First-principles data

RbCeCuTe4 in P4/nmm was studied in r²SCAN+rVV10, where its mean atomic volume equals 30.7 A^3/atom.

NaSc3S4 in P63/mmc was studied in DFT-r2SCAN, where its mean atomic volume equals 18.9 A^3/atom.

Within DFT-r2SCAN, tetragonal CuAgSe2 in P42/ncm, No. 138 is found to have a theoretical Eg of 0.15 eV.

Within DFT-HSE06, Mg4TeSe3 in Pmn21 is found to have a theoretical Eg of 3.44 eV.

pyrite-type PdAs2 was studied in r²SCAN+rVV10, where its mean atomic volume equals 18.1 A^3/atom. Experimentally, it has a volume of 17.87 Å³/atom (diffraction).

orthorhombic Te2SO7 in Pmn21, No. 31 was studied in DFT-HSE06, where its theoretical smallest valence-to-conduction band separation at the same k-point equals 4.98 eV.

Within DFT-r2SCAN, Sr2SnS4 in Ama2 is found to have an E_form of -1.63 eV per atom.

Within r²SCAN+U, monoclinic NbCu16Bi7O32 in C2, No. 5 is found to have a density of 8.05 g/cm3 and an energy relative to the most stable decomposition products of 42 meV atom⁻¹.

Within r²SCAN+rVV10, monoclinic Ga5Ag13 in Pm, No. 6 is found to have a bulk modulus K of 108 GPa.

Within the study of doping limits (r²SCAN, against HSE06's band edges), monoclinic TiNa2OS2 in P21/c, No. 14 is found to have an upper limit of the Fermi level under n-type doping, measured down from the CBM of 0.08 eV, a p-type Fermi level limit above Ev of 0.80 eV and a lower of the n-type and p-type doping limits of 0.08 eV.

monoclinic Au2PtLa in C2/c, No. 15 was studied in r²SCAN+rVV10, where its E_form equals -0.82 eV per atom.

Within r²SCAN+rVV10, Sr2Ta5O9 in P4/mmm is found to have a bulk modulus K of 218 GPa.

tetragonal BiNdOS2 in P4/nmm, No. 129 was studied in r²SCAN+rVV10 (remark: 4f moments left out), where its total magnetic moment per atom equals 0.00 μ_B/atom.

ThCu2P2 in P-3m1 was studied in DFT-HSE06, where its theoretical Eg equals 0.38 eV.

The (110) surface of Ba2AlGe2 in Immm was studied in DFT-r2SCAN, where its surface energy γ equals 0.52 J m⁻².

Within MS2, orthorhombic Pd5Sr2Li5 in Pmmm, No. 47 is found to have a theoretical Eg of 0.00 eV.

A (101)-oriented surface of tetragonal NbLaO4 in I41/a, No. 88 was studied in DFT-r2SCAN, where its surface energy γ equals 1.03 J m⁻².

Within DFT-r2SCAN, chalcopyrite CaGeN2 is found to have a theoretical Eg of 3.34 eV.

Within DFT-r2SCAN, ZrZnGe2 in P4/nmm is found to have an E_form of -0.47 eV per atom.

Within DFT-r2SCAN, monoclinic FeReSi in Pm, No. 6 (remark: the magnetic order is undecided) is found to have a maximum local magnetic moment of 2.65 Bohr magnetons, a saturation magnetization of 0.30 T and an absolute spin polarisation at the Fermi level of 27 %.

Within DFT-r2SCAN, a (103)-oriented surface of tetragonal Al2CTe in I-42d, No. 122 is found to have a surface energy γ of 1.12 J m⁻².

A (100)-oriented surface of tetragonal NbRuO4 in I41md, No. 109 was studied in DFT-r2SCAN, where its electron work function equals 5.87 eV.

Within DFT-r2SCAN, tetragonal GaCd2CuTe4 in I-4, No. 82 is found to have a density of 5.82 g/cm3, an energy relative to the most stable decomposition products of 13 meV atom⁻¹ and an energy of cohesion of 2.69 eV per atom.

A (110)-oriented surface of L12 SnNi3 (nonmagnetic calculation) was studied in DFT-r2SCAN, where its surface energy γ equals 1.86 J m⁻².

orthorhombic AlMg2AgS4 in Pmn21, No. 31 was studied in DFT-r2SCAN, where its clamped-ion permittivity ε∞ computed with the r2SCAN functional equals 4.42.

Within r²SCANh, monoclinic Mo12ZrZn11O48 in C2, No. 5 is found to have an E_form of -2.03 eV per atom.

monoclinic Sc5S2 in C2/c, No. 15 was studied in r²SCAN+rVV10, where its degree of elongation of the equilibrium particle shape equals 1.08, its particle flatness (Wulff model) equals 1.03, its relative area of the most exposed facet family in the Wulff construction equals 13 %, its Wulff-shape surface energy Σγ_hkl A_hkl/ΣA_hkl equals 1.328 J m⁻², its formation energy of a 5-nanometer particle equals -0.938 eV per atom and its Wulff shape sphericity Ψ equals 0.97.

tetragonal Cd3SiO5 in P4/nmm, No. 129 was studied in DFT-r2SCAN, where its theoretical Eg equals 1.54 eV.

Within DFT-r2SCAN, HoRhSb in Pnma is found to have a rigidity modulus of 44 GPa and a Young modulus of 118 GPa.

TiIrSn in F-43m was studied in r²SCAN+rVV10, where its total magnetic moment per atom equals 0.32 μ_B/atom.

Within DFT-HSE06, PbGaO(BO3) in Pnma is found to have a theoretical Eg of 4.36 eV.

Within the study of a defect (r²SCAN+rVV10, against HSE06's band edges), the manganese interstitial (Mn_{i}) in cubic Ga4Sb3As in P-43m, No. 215 is found to have a ΔEf of the defect at midgap under optimal growth conditions for its formation of 1.47 eV and an interstitial E_f at EF = Eg/2 (elemental chemical potential) of 1.18 eV.